DFT results

formula, space group, system, functional, volume per atom [Å³ per atom], experimental value
Ga3YO6, "P2_1/c, #14", -, r2SCAN+rVV10, 11, -
ErMg2ScO5, P-1, no spin, r2SCAN+U, 11, -
Ca4P2Se, "Cmcm, #63", -, DFT (r2SCAN), 27, -
SnCd3P2S2, "I-42d, #122", -, r2SCAN+rVV10, 25, -
CaFeRuO4, P21/c, -, r2SCAN+U, 11, -
CoTi2Te5, P21/m, -, r2SCAN+rVV10, 26, -
Ta2PdO7, "Cmmm, #65", -, r2SCAN+rVV10, 13, -
AlSi, "Pmma, #51", -, DFT (r2SCAN), 18, -
SnMnBi2S6, "P-1, #2", -, r2SCAN+rVV10, 22, -
ZrMnPbO5, "P4_2/nmc, #137", -, r2SCAN+U+rVV10, 12, -
AuF, "C2/m, #12", -, DFT (r2SCAN), 18, -
TaSnO3, "C2, #5", -, DFT (r2SCAN), 17, TaSnO3 (Pm-3m): volume = 11.68 Å³/atom (diffraction)
SnCo2NiO6, "C2/m, #12", -, r2SCAN+U+rVV10, 11, -
Ru6Bi8Sr7O42, "P3, #143", -, DFT (r2SCAN), 15, -
IrBi2Se5, "C2/m, #12", -, HSE06+D3, 24, -
HfYGe2N5, "C2/m, #12", -, DFT (r2SCAN), 15, -
SnZnAg2S3, "Pm, #6", -, r2SCAN+rVV10, 20, -
L12 Ni3Ti, "Pm-3m, #221", -, DFT (r2SCAN), 11, Ni3Ti (P63/mmc): volume = 11.67 Å³/atom (diffraction)
Mo2PtCuS6, "P-3m1, #164", -, r2SCAN+rVV10, 17, -
CrAlSc3N5, "R3m, #160", -, DFT (r2SCAN), 10, -
Ru2ZrO5, "P2_1/c, #14", -, DFT (r2SCAN), 11, -
Au5Ge2As3, P-1, -, r2SCAN+rVV10, 20, -
InSc3Se6, "C2/m, #12", -, r2SCAN+rVV10, 26, -
CaAg2, Imma, -, r2SCAN+rVV10, 23, volume = 23.05 Å³/atom (diffraction)
NiSe, "P4/nmm, #129", -, r2SCAN+rVV10, 18, NiSe (P63/mmc): volume = 15.51 Å³/atom (diffraction)
PtCa2GeP4, "Cmmm, #65", -, DFT (r2SCAN), 21, -
AgVO5N, "P2_1/m, #11", -, r2SCAN+U+rVV10, 12, -
Ni8Co, "I4/mmm, #139", -, DFT (r2SCAN), 11, -
GaLuO, "Pc, #7", -, DFT (r2SCAN), 16, -
Al8Fe7, "Cmmm, #65", -, DFT (r2SCAN), 13, -
NiMg4O5, "I4/m, #87", -, DFT (r2SCAN), 9, -
Au2CoTe5, "C2/c, #15", -, r2SCAN+rVV10, 26, -